Task: estimate the GW (G₀W₀@LDA) result for titanium dioxide [Fd-3m, No. 227].
Answer: calculated minimum direct energy gap 5.646 eV
Measurements on TiO2 (anatase, I41/amd) find a smallest direct gap of 3.5 eV.

Q: What does HSE06@PBE give for KAgO [I4/mmm] (+1.5% shear strain between [110] and [001])?
A: The calculated minimum direct energy gap is 2.966 eV.

Task: estimate the HSE06@PBE result for ZrSSe [P6_3mc, No. 186].
Answer: calculated minimum direct energy gap 2.305 eV

Task: estimate the PBE0@PBE result for KLaHf2O6 [Amm2] (at 4 GPa).
Answer: calculated minimum direct energy gap 6.300 eV

Task: estimate the LDA (VWN) result for Cs2LiInCl6 [Fm-3m, No. 225] (at a pressure of 1.5 GPa).
Answer: calculated minimum direct energy gap 2.570 eV

Task: estimate the DFT-r2SCAN result for ordered W0.5Mo0.5O3 [Pmma, No. 51].
Answer: calculated minimum direct energy gap 0.461 eV

Task: estimate the HSEsol result for HgMg3S3Te [Cm].
Answer: calculated minimum direct energy gap 1.772 eV

Task: estimate the WC result for an isolated sheet of GST124 (biaxial in-plane strain ε = +1%).
Answer: calculated minimum direct energy gap 0.448 eV

Q: What does PBE+D3(BJ) give for In4Al3P7 [R3m, No. 160]?
A: The calculated minimum direct energy gap is 1.200 eV.

Q: What does HSE06@PBE give for ordered Sn0.5Ge0.5S [Pmn2_1, No. 31]?
A: The calculated minimum direct energy gap is 1.600 eV.

Task: estimate the DFT-PBEsol result for PbSrZr2O6 [Amm2, No. 38].
Answer: calculated minimum direct energy gap 3.571 eV

Q: What does vdW-DF give for calcium fluoride [P4/mmm, No. 123]?
A: The calculated minimum direct energy gap is 5.743 eV.
In experiments on CaF2 (Fm-3m), the smallest direct gap is 12.1 eV (far-UV reflectance).

Task: estimate the DFT-PBEsol result for CdPb5S6 [Cmm2] (on the lattice of CdSn5S6) (remark: doubtful: the gap is so narrow that the bands may be crossed or inverted).
Answer: calculated minimum direct energy gap 0.463 eV

Task: estimate the DFT-PBE result for ordered Cs0.5Rb0.5I [P4/mmm, No. 123].
Answer: calculated minimum direct energy gap 3.616 eV

Q: What does DFT-PBE give for ordered ZnSe0.5Te0.5 [P3m1, No. 156]?
A: The calculated minimum direct energy gap is 0.433 eV.
Measurements on ZnSe0.5Te0.5 (alloy, F-43m) find a band gap of 2.12 eV.

Task: estimate the GLLB-SC result for In2AlP2As [Imm2, No. 44] ([010] axis strained uniaxially by -1%).
Answer: calculated minimum direct energy gap 2.096 eV

Task: estimate the HSE06@PBE result for ordered ZrGe0.5Si0.5O4 [I-4, No. 82] ([100] axis strained uniaxially by +0.8%).
Answer: calculated minimum direct energy gap 6.158 eV

Q: What does DFT-r2SCAN give for CdScAlTe4 [I-4, No. 82]?
A: The calculated minimum direct energy gap is 1.852 eV.

Task: estimate the DFT-PBE result for Sc2Ga2AlN5 [R-3m].
Answer: calculated minimum direct energy gap 1.848 eV

Task: estimate the HSE06@PBE result for ordered Si0.5Ge2.5N4 [Pm, No. 6] (+3% isotropic strain within the (001) plane).
Answer: calculated minimum direct energy gap 3.625 eV

Task: estimate the DFT-PBE result for CsRbZrF6 [P-3m1, No. 164].
Answer: calculated minimum direct energy gap 6.978 eV

Task: estimate the DFT-PBE result for Sr2TiPbO6 [P4/mmm].
Answer: calculated minimum direct energy gap 0.778 eV

Q: What does DFT (LDA) give for Sn2MgO3 [P4/nmm, No. 129] (-0.75% isotropic strain within the (001) plane)?
A: The calculated minimum direct energy gap is 1.338 eV.

Q: What does HSE06@PBE give for Pb3S2Se [P31m, No. 157]?
A: The calculated minimum direct energy gap is 1.667 eV.

Task: estimate the SCAN result for InGaS3 [R3c, No. 161] (-3% isotropic strain within the (0001) plane).
Answer: calculated minimum direct energy gap 0.953 eV
In experiments on unstrained InGaS3 (P61), the band gap is 2.73 eV (imaging spectroscopic ellipsometry).

Q: What does HSE06@PBE give for NaNbS2 [P6_3/mmc, No. 194] (-0.75% isotropic strain within the (0001) plane)?
A: The calculated minimum direct energy gap is 1.853 eV.

Task: estimate the DFT-HSE06 result for selenium [P3_121, No. 152].
Answer: calculated minimum direct energy gap 1.136 eV
Experimentally, Se (P3121) has a smallest direct gap of 1.95 eV (at an unstated temperature).

Task: estimate the HSE06@PBE result for ordered W0.5Mo0.5Se2 [Pmma, No. 51] (-2% isotropic strain within the (100) plane).
Answer: calculated minimum direct energy gap 1.343 eV
Experiment gives unstrained W0.5Mo0.5Se2 (alloy, P63/mmc) a smallest direct gap of 1.56 eV (optical absorption at room temperature).

Task: estimate the DFT-PBE result for an isolated sheet of SnPt4Se10 (biaxial in-plane strain ε = +3%).
Answer: calculated minimum direct energy gap 1.200 eV

Task: estimate the HSE06@PBE result for silica [Pnma, No. 62].
Answer: calculated minimum direct energy gap 7.455 eV
When SiO2 (P42/mnm) is measured, the optical gap is 8.75 eV (single crystal, 290 K, optical absorption threshold).

Task: estimate the PBE+D3(BJ) result for ZrSnS3Se [P3m1, No. 156] (at a pressure of 1.5 GPa).
Answer: calculated minimum direct energy gap 1.255 eV

Q: What does DFT-HSE06 give for ordered In0.5Al0.5N [P3m1, No. 156]?
A: The calculated minimum direct energy gap is 1.729 eV.
Experiment gives In0.5Al0.5N (alloy, wurtzite, P63mc) an optical gap of 2.56 eV (film, sputtered on sapphire, degenerate n-type 10^20-10^21 cm-3, Burstein-Moss shifted).